Computed values

DFT-HSE06 gives Nb3Co4Ge4 (#71) a V/N of 14 Å3/atom.
DFT (LDA) predicts that AgZn5 (#65) has a V/N of 13 Å3/atom.
rev-vdW-DF2 predicts that LaCuAl (#187) has a V/N of 22 Å3/atom.
SevenNet-l3i5 (machine-learned potential) predicts that MoRu6 (C2/m) (-1.6% biaxial strain in the (001) plane) has a V/N of 14 Å3/atom.
PET-MAD-S 1.6 (machine-learned potential) gives Ga4AsBi3 (#215) a V/N of 30 Å3/atom.
DFT-PBEsol predicts that Rb2PbSe2O8 (R-3m) has a V/N of 16 Å3/atom.
r2SCAN+D3(BJ) predicts that K2CuC2O6 (#43) has a V/N of 14 Å3/atom. Measurements on it find a volume of 14.11 Å³/atom (diffraction).
DFT (LDA) predicts that ordered LiAlSe0.5Te1.5 (#5) has a V/N of 27 Å3/atom.
PET-OMAD-S (machine-learned potential) predicts that antipolar orthorhombic hafnium(IV) oxide has a V/N of 11 Å3/atom. Measurements on HfO2 (Pbca) find a volume of 11.04 Å³/atom (diffraction).
r2SCAN+D4 gives dibismuth tritelluride (#11) a V/N of 37 Å3/atom. Experiment gives Bi2Te3 (R-3m) a volume of 33.95 Å³/atom (diffraction).
DFT-PBEsol gives Sr2Hf2ZrO8 (#12) a V/N of 15 Å3/atom.
DFT-r2SCAN predicts that ordered Zn0.5Hg0.5S0.75Te0.25 (#160) has a V/N of 25 Å3/atom.